With SevenNet-l3i5 (machine-learned potential), we obtain for rhombohedral Ba₂Zn₃Ag (R3̄m, No. 166) (remark: without LO-TO splitting) an ω_max(Γ) of 97 cm⁻¹. With MACE-MPA-0 (machine-learned potential), we obtain for rhombohedral ScInSSe (R3m, No. 160) (remark: without LO-TO splitting) an ω_max(Γ) of 278 cm⁻¹. With DFT-LDA, we obtain for PbBi2S4 (R-3m) (remark: without LO-TO splitting) an ω_max(Γ) of 258 cm⁻¹. With DFT (r2SCAN), we obtain for monoclinic BiAlTe₃ (P2₁/m, No. 11) (remark: without LO-TO splitting) an ω_max(Γ) of 390 cm⁻¹. With PBEsol+D3(BJ), we obtain for cubic InSnBi (F4̄3m, No. 216) (remark: without LO-TO splitting) an ω_max(Γ) of 102 cm⁻¹. Calculations on delafossite silver aluminium oxide (R3̄m, No. 166) with DFT (PBEsol) (remark: without LO-TO splitting) yield an ω_max(Γ) of 693 cm⁻¹. When it is measured, the highest zone-centre phonon is 711 cm⁻¹ (3-layer polytype, powder, Raman). With DFT (PBEsol), we obtain for trigonal Na₂LiRhH₆ (P3̄m1, No. 164) ((0001) biaxial strain, ε = +0.8%) (remark: without LO-TO splitting) an ω_max(Γ) of 1892 cm⁻¹. With SevenNet-l3i5 (machine-learned potential), we obtain for cubic Ir₄N (Pm3̄m, No. 221) (cell parameters taken from Co₄N) (remark: without LO-TO splitting) an ω_max(Γ) of 1027 cm⁻¹. With hybrid DFT (HSE06), we obtain for rhombohedral AlZn₃ (R3̄m, No. 166) ((0001) biaxial strain, ε = -1.5%) (remark: doubtful: it relaxed to a cell whose proportions differ from the given one's by over 8%; without LO-TO splitting) an ω_max(Γ) of 260 cm⁻¹. With EAM (force field), we obtain for L12 TiPt₃ (Pm3̄m, No. 221) (uniaxial strain ε = +1% along [111]) (remark: without LO-TO splitting) an ω_max(Γ) of 242 cm⁻¹. With BLYP, we obtain for trigonal Sr₂H₃Br (P3̄m1, No. 164) (remark: without LO-TO splitting) an ω_max(Γ) of 952 cm⁻¹. With PET-OMat-S (machine-learned potential), we obtain for Lu2PtAg (P4/mmm) (remark: without LO-TO splitting) an ω_max(Γ) of 131 cm⁻¹. With DFT (PBEsol), we obtain for tetragonal ordered Hf₀.₅Zr₀.₂₅Ti₀.₂₅N (P4mm, No. 99) (remark: without LO-TO splitting) an ω_max(Γ) of 650 cm⁻¹. With hybrid DFT (HSE06), we obtain for γ′-trinickel aluminide ((001) biaxial strain, ε = +0.8%) (remark: without LO-TO splitting) an ω_max(Γ) of 332 cm⁻¹. Calculations on hexagonal RuZn₂Ge (P6₃/mmc, No. 194) with hybrid DFT (HSE06) (remark: without LO-TO splitting) yield an ω_max(Γ) of 309 cm⁻¹. With PET-OMat-S (machine-learned potential), we obtain for trigonal ordered Zr₀.₂₅Ti₀.₇₅Sb₀.₅P₀.₅ (P3m1, No. 156) (remark: without LO-TO splitting) an ω_max(Γ) of 390 cm⁻¹.